Calculations on Nd2Cu2Cd (No. 65) with HSE06 yield a calculated bandgap of 0.0 eV.
With HSE06@PBE, we obtain for the (110) surface of Al4CO4 (Cmc21) (9.6 Å film) a calculated bandgap of 1.0 eV.
With PET-OMat-S (machine-learned potential), we obtain for Cu2HgSiSe2Te2 (Fmm2) a lowest Γ-point phonon frequency excluding acoustic modes (imaginary reported as negative) of 26.37 cm^-1.
Calculations on the MnCo3Ga4(110) surface (No. 123) (t_film = 7.9 Å) with HSE06 yield a calculated bandgap of 0.0 eV.
Calculations on the GaAl2PAs2(100) surface (No. 71) (t_film = 5.4 Å) with vdW-DF-cx yield a density of states N(E) averaged over approximately EF ± 0.2 eV of 0.484 states/eV per atom.
With PET-OMAD-S (machine-learned potential), we obtain for the RhAuCu2(110) surface (No. 123) (t_film = 5.8 Å) a surface energy of 1.8 J/m^2.
Calculations on AgCuTl2Cl6 (No. 139) with r2SCAN yield a density of states N(E) averaged over approximately EF ± 0.4 eV of 0.216 states/eV per atom.
Calculations on ordered Hf0.5Ti0.5V5 (No. 12) with PBEsol yield an average distance between Ti and its 14 nearest neighbours of 2.833 Å and an average distance between Hf and its 14 nearest neighbours of 2.850 Å.
With HSE06, we obtain for the Au5Ag6Cu(001) surface (No. 71) (t_film = 6.0 Å) (remark: doubtful: it includes the strain energy of another functional's geometry) a surface energy of 0.9 J/m^2.
With HSE12s, we obtain for Hf6In2N (No. 225) a density of states N(E) averaged over approximately EF ± 0.4 eV of 0.654 states/eV per atom.
Calculations on TiPd5Sb (No. 123) with r2SCAN yield a unit-cell parameter a of 3.958 Å and a unit-cell edge length c of 7.471 Å.
With PBEsol, we obtain for the La2IrPd(010) surface (No. 38) (t_film = 5.9 Å) a work function φ of 3.3 eV.
With LDA, we obtain for the AuAg4In(100) surface (No. 65) (t_film = 6.1 Å) (remark: doubtful: it includes the strain energy of another functional's geometry) a surface energy of 1.2 J/m^2.
Calculations on an In_Cu center in copper(I) tetracyanoborate (CuBC4N4) (No. 215) (on 1 of 4 sublattice sites) with TPSS (remark: doubtful: the result may have an error that comes from the set-up or the analysis) yield a largest on-site spin moment of 0.129 μ_B.
With optPBE-vdW, we obtain for a slab model of the (110) surface of TiRuRhZn (thickness ~9 Å, Ir replacing the outermost Rh atoms) a work function φ of 4.9 eV.
Calculations on a slab model of the (100) surface of IrCuZnGa (thickness ~10 Å, Ag replacing the outermost Cu atoms) with HSE06 yield a work function φ of 4.4 eV.
Calculations on an In_Ge center in strontium orthogermanate (Sr2GeO4) (No. 14) (on 1 of 4 sublattice sites) with r2SCAN yield a net spin magnetization integrated over the cell of 1 μ_B and a largest on-site spin moment of 0.550 μ_B.
With rVV10, we obtain for a sheet of Ga2TeS (C2/m) (1 layer) an EA of 4.6 eV.
Calculations on Sn2GeTe3Se (No. 8) with r2SCAN yield an E_form of -0.2 eV per atom.
Calculations on a neutral P vacancy (7-fold site) in Ca3Mg2Cu2P4 (P-3m1) (33-atom cell) with GAM yield a net spin magnetization integrated over the cell of 0.937 μ_B and a largest on-site spin moment of 0.033 μ_B.
With HISS, we obtain for a Co_Ni center (5-fold site) in Sr2CuNi3Sb4 (No. 21) (on 1 of 9 sublattice sites) a density of states N(E) averaged over approximately EF ± 0.4 eV of 0.366 states/eV per atom.
With PBEsol, we obtain for a neutral As vacancy in SrAl2As2 (P63/mmc) (40-atom cell, from the pure elements) an E_form of 3.3 eV.
Calculations on the Ca4Pd2N(100) surface (No. 139) (t_film = 7.0 Å) with PBEsol yield a work function φ of 2.9 eV.
With PBEsol, we obtain for an Y_Sc center (site 1 of 4) in Sc9ZrIn2 (No. 123) (on 1 of 18 sublattice sites) a density of states N(E) averaged over approximately EF ± 0.4 eV of 1.365 states/eV per atom.
With TM, we obtain for Ir8Al (I4/mmm) a calculated bandgap of 0.0 eV.
Calculations on a neutral Al-on-Zn antisite in Mg5Zn4Al4 (P-1) (26-atom cell, from the pure elements) with SOGGA (remark: doubtful: it includes the strain energy of another functional's geometry) yield an E_form of 0.4 eV.
Calculations on a Sc_Mo center in WMoS2Te2 (No. 11) (on 1 of 4 sublattice sites) with HSE06+D3(BJ) yield a ΔE_sub of -1.4 eV.
With AM05, we obtain for the (10-10) surface of La6GaSn2 (P-62m) (21.2 Å film) (remark: doubtful: it includes the strain energy of another functional's geometry) a surface energy of 1.0 J/m^2.
Calculations on the LaPdHg(10-10) surface (No. 189) (t_film = 13.4 Å) with SCAN+rVV10 (remark: doubtful: it includes the strain energy of another functional's geometry) yield a surface energy of 1.3 J/m^2.
With HSE06, we obtain for Ti3Sb (No. 221) a calculated bandgap of 0.0 eV. When Ti3Sb (Pm-3n) is measured, the band gap is 0 eV (a metal, no gap).
With rev-vdW-DF2, we obtain for PbFI (P4/nmm) a volume of 27 Å3/atom. In the lab, PbFI (P4/nmm) shows a volume of 26.33 Å³/atom (293 K, diffraction).
Calculations on the (001) surface of ScTaO4 (P21) (15.4 Å film) with PBEsol yield an ionization potential (IP) of 4.5 eV.